We ran LDA on Mg6MnAs2 (P-62m) and found that its density of states within about 0.2 eV of the Fermi level is 0.659 states/eV per atom, its spin polarisation near the Fermi level is -48.20 % and its largest spin moment on one atom is 3.238 μB.

We ran OFR2 on Cr2 N4 Ti1 V1 (Pm, monoclinic) (remark: doubtful: it includes the strain energy of another functional's geometry) and found that its energy relative to the Pmmm order is -3.816 meV/atom.

When Ag1 Au1 Mg3 Rh1 Y3 (P-6, hexagonal) is calculated with LAK, the density of states within about 0.2 eV of the Fermi level is 0.790 states/eV per atom.

We ran r2SCAN on LuVNO (P4/mmm) (+4.5% biaxial strain in the (001) plane) and found that its net magnetic moment is 0.00 μB/atom.

We ran HSE06 on LaAlTeSe (Pm) (-1.5% uniaxial strain along [010]) and found that its volume is 26.9 Å³/atom.

We ran rVV10 on C<sub>14</sub>H<sub>8</sub>Se<sub>2</sub> (P2<sub>1</sub>/c, monoclinic) (remark: doubtful: two programs disagree under rVV10) and found that its hole mass (harmonic mean over directions) is 2.128 m_e.

We ran HSE06 on Fe5Sn (P4/mmm) and found that its formation energy is 0.05 eV/atom.

When Mn1 Te4 Zr1 (P-3m1, trigonal) (with the lattice vectors of TiMnTe<sub>4</sub>) is calculated with HSE06, the theoretical band gap is 0.00 eV.

When Au2 Cd1 S3 Se1 Si1 (Cm, monoclinic) is calculated with WC, the mean electron effective mass is 0.43 m_e.

We ran LDA on In2AlAs2Sb (P-3m1) (-1.5% biaxial strain in the (0001) plane, other dimensions held) and found that its density of states within about 0.2 eV of the Fermi level is 0.453 states/eV per atom.

We ran SCC-DFTB+LJ (tight binding) on C<sub>22</sub>H<sub>12</sub>S<sub>2</sub> (P2<sub>1</sub>, monoclinic) (at a pressure of 2 GPa) (remark: doubtful) and found that its mean electron effective mass is 7.41 m_e.

When Ca1 Sn4 Tl1 (Immm, orthorhombic) is calculated with PET-OMat-S (machine-learned potential) (remark: doubtful: it relaxed to a cell whose proportions differ from the given one's by over 8%), the lowest optical phonon at the zone centre (negative if imaginary) is 39.03 cm⁻¹.

We ran PET-OMat-S (machine-learned potential) on Be1 Mg2 Se1 Te2 (Imm2, orthorhombic) ((010) in-plane biaxial strain of -2.4%) and found that its volume is 27.0 Å³/atom.

When Ge1 Hf3 Si2 Zr3 (P-62m, hexagonal) is calculated with PBEsol, the bulk modulus is 138 GPa.

When Al4 Pd1 Sc5 (P4/mmm, tetragonal) (with the lattice vectors of Sc<sub>5</sub>PdGa<sub>4</sub>) is calculated with AM05 (remark: doubtful), the density of states within about 0.2 eV of the Fermi level is 0.399 states/eV per atom.

We ran r2SCAN on PbMgSe2 (P4/mmm) and found that its volume is 25.6 Å³/atom.

When Hf4 Se8 Te2 Zr1 (P3m1, trigonal) is calculated with rev-vdW-DF2, the volume is 26.0 Å³/atom.

When F8 Ge1 Sr2 (C2/m, monoclinic) is calculated with evGW0@r2SCAN, the theoretical band gap is 10.37 eV.

When Ir4Co4Si3Ge (Pm) is calculated with r2SCAN, the mean distance from the Ir site to its 13 nearest neighbours is 2.669 Å.

When ThS (Fm-3m) is calculated with r2SCAN, the density of states within about 0.2 eV of the Fermi level is 0.625 states/eV per atom.

When Bi1 Pd2 Te1 (P-6m2, hexagonal) is calculated with r2SCAN, the density of states within about 0.2 eV of the Fermi level is 0.479 states/eV per atom, the mean Fermi velocity is 6.233 10⁵ m/s, the shear modulus (Hill average) is 26.15 GPa, the Young's modulus (Hill average) is 72.25 GPa, the elastic constant C11 is 133.4 GPa and the elastic constant C12 is 96.17 GPa.

We ran rVV10 on C<sub>18</sub>H<sub>10</sub>F<sub>2</sub>N<sub>2</sub>O<sub>4</sub> (P2<sub>1</sub>/c, monoclinic) and found that its volume is 9.7 Å³/atom. In the lab, it shows a volume of 10.41 Å³/atom (293 K, diffraction).

We ran PET-OMat-S (machine-learned potential) on Re1 V1 (P2<sub>1</sub>/m, monoclinic) and found that its volume is 14.2 Å³/atom.

When Se6 Ti2 Zr1 (C2/m, monoclinic) is calculated with LDA, the density of states within about 0.2 eV of the Fermi level is 0.246 states/eV per atom.

When C<sub>6</sub>H<sub>6</sub>N<sub>4</sub>O<sub>2</sub> (P-1, triclinic) (ε<sub>biax</sub> = +3% in the (001) plane, all other strains zero) is calculated with rVV10 (remark: doubtful), the hole mass (harmonic mean over directions) is 4.776 m_e.

When Hf2 Pt1 Sb1 Ti4 (Pm, monoclinic) is calculated with PET-OMat-S (machine-learned potential), the volume is 18.2 Å³/atom.

When AlCuSSe (C2/m) is calculated with PET-OMAD-S (machine-learned potential), the shear modulus (Hill average) is 29.41 GPa, the Young's modulus (Hill average) is 78.05 GPa, the Poisson's ratio (Hill average) is 0.327, the longitudinal speed of sound in a polycrystal is 4.944 km/s, the transverse speed of sound in a polycrystal is 2.506 km/s and the elastic Debye temperature is 319.9 K.

When SrMnPtAs2 (F222) is calculated with PBEsol, the net magnetic moment is 0.00 μB/atom.

When Co1 Ir3 Ru2 (Amm2, orthorhombic) is calculated with SevenNet-0 (machine-learned potential) (remark: without LO-TO splitting), the highest zone-center phonon frequency is 195 cm-1.

When MnAu2Sn (Fm-3m) is calculated with r2SCAN, the formation energy is -0.13 eV/atom.

We ran r2SCAN+SOC on Hg2 Po1 Te1 (P4/mmm, tetragonal) (uniaxial [110] strain of +3%) (remark: doubtful) and found that its energy relative to the unstrained cell is 4.666 meV/atom.

We ran PET-OMat-S (machine-learned potential) on Cs2AuBi (Cmcm) and found that its formation energy is -0.45 eV/atom.